Simulation summary

In the lab, Cs3Cu8Se6 (C2/m) shows a = 19.076, b = 4.078, c = 10.449 Å (diffraction, on the paper's own axes). According to PBEsol, Cs3Cu8Se6 (C2/m) (under biaxial strain of +0.5% in the (001) plane) has a lattice constant a of 18.88 Å, a lattice constant b of 3.996 Å, a lattice constant c of 10.36 Å, a density of 6.205 g/cm³, a mean distance to the nearest neighbour of 2.585 Å and a shortest distance from Cu to its first shell of neighbours of 2.349 Å.
At the LDA level, MgCdZn4O6 (R3) shows a lattice constant a of 5.655 Å, a lattice constant c of 15.68 Å, a density of 5.668 g/cm³ and a mean distance to the nearest neighbour of 1.963 Å.
At the PBEsol level, MoSi2C3 (P3m1) shows a lattice constant a of 3.087 Å, a lattice constant c of 16.16 Å, a density of 4.683 g/cm³ and a mean distance to the nearest neighbour of 1.911 Å.
According to PBE, MgZn2S2Se (P3m1) (at p = 1 GPa) has a lattice constant a of 3.954 Å, a lattice constant c of 9.706 Å, a density of 3.768 g/cm³, a mean distance to the nearest neighbour of 2.377 Å, a shortest distance from Se to its first shell of neighbours of 2.449 Å and a longest distance from Se to its first shell of neighbours of 2.583 Å.
According to PBE, InGa3N4 (Amm2) has a lattice constant a of 3.302 Å, a lattice constant b of 6.620 Å, a lattice constant c of 9.381 Å, a density of 6.154 g/cm³, a mean distance to the nearest neighbour of 1.991 Å and a shortest distance from N to its first shell of neighbours of 1.940 Å.
According to PBEsol, Ta3NbO10 (Amm2) (+1% uniaxial strain parallel to [100]) has a lattice constant a of 7.214 Å, a lattice constant b of 7.150 Å, a lattice constant c of 9.431 Å, a density of 5.433 g/cm³, a mean distance to the nearest neighbour of 1.868 Å and a shortest distance from Nb to its first shell of neighbours of 1.854 Å.
Measurements on unstrained CdTe (zincblende, F-43m) find a density of 5.87 g/cm³. According to PBEsol, CdTe (P6_422) (-1% uniaxial strain parallel to [0001]) has a lattice constant a of 4.549 Å, a lattice constant c of 10.18 Å, a density of 6.552 g/cm³, a mean distance to the nearest neighbour of 2.838 Å, a shortest distance from Te to its first shell of neighbours of 2.838 Å and a longest distance from Te to its first shell of neighbours of 2.838 Å.
Measurements on unstrained Ag3BO3 (R-3c) find a = 9.878, c = 13.512 Å (diffraction). According to PBE, Ag3BO3 (R-3c) (+1.5% biaxial strain in the (0001) plane) has a lattice constant a of 9.973 Å, a lattice constant c of 13.93 Å, a density of 6.351 g/cm³, a mean distance to the nearest neighbour of 1.717 Å, a shortest distance from Ag to its first shell of neighbours of 2.154 Å and a longest distance from Ag to its first shell of neighbours of 2.154 Å.
According to PBE, CoNiSi4 (R-3m) (+3% uniaxial strain parallel to [0001]) has a lattice constant a of 3.778 Å, a lattice constant c of 19.23 Å, a density of 4.819 g/cm³, a mean distance to the nearest neighbour of 2.330 Å, a shortest distance from Ni to its first shell of neighbours of 2.348 Å and a longest distance from Ni to its first shell of neighbours of 2.415 Å.
According to PBEsol, Sn3GeO8 (C2/m) (-1.6% uniaxial strain parallel to [010]) has a lattice constant a of 9.364 Å, a lattice constant b of 6.177 Å, a lattice constant c of 4.741 Å, a density of 6.742 g/cm³, a mean distance to the nearest neighbour of 1.963 Å and a shortest distance from Sn to its first shell of neighbours of 2.020 Å.
According to PBEsol, Pt3Ni3Sn2 (P-4m2) (-2.4% uniaxial strain parallel to [110]) has a lattice constant a of 3.805 Å, a lattice constant c of 7.864 Å, a density of 14.57 g/cm³, a mean distance to the nearest neighbour of 2.652 Å, a shortest distance from Ni to its first shell of neighbours of 2.652 Å and a longest distance from Ni to its first shell of neighbours of 2.772 Å.
At the PBE level, Ta2NbMn8Al (P3m1) shows a lattice constant a of 4.764 Å and a lattice constant c of 7.864 Å.